Computed values

| compound | symmetry | case | experimental value | theory | calculated electronic band gap [eV] |
|---|---|---|---|---|---|
| ZnInGaTe4 | C2 | -1.5% biaxial strain parallel to (001) | - | LAK | 1.45 |
| hexagonal diamond Si | - | -1.2% uniaxial strain parallel to [1-100] | unstrained Si (4-layer polytype, P63/mmc): band gap 1.2 eV (optical transmission) | HSE06@PBE | 0.77 |
| GeSn3C4 | R3m | at a pressure of 15 GPa | - | GGA-PBE | 0.00 |
| W2Mo3N5 | P-6m2 | -0.8% biaxial strain in the (0001) plane | - | GGA-PBEsol | 0.00 |
| SnZrS3 | R3m | - | SnZrS3 (Pnma): band gap 1.21 eV (powder, optical measurement) | HSE06@PBE | 1.62 |
| Ga5AlP3As3 | Pm | - | - | PBE0@PBE | 2.43 |
| HfWTi2Si4 | Pm | +3% biaxial strain in the (010) plane | - | r²SCAN | 0.00 |
| HfSSe | P3m1 | - | - | r²SCAN | 0.86 |
| Ag2In2SeTe3 | C2 | +1.2% biaxial strain parallel to (001) | - | B3LYP | 1.25 |
| Cs2AuInBr6 | I4/mmm | - | - | GGA-PBE | 0.99 |
| SrSnF2I2 | - | sheet | - | GGA-PBEsol | 2.23 |
| ζ-FeZn13 | - | strained +3% in shear between [100] and [010] | - | GGA-PBE | 0.00 |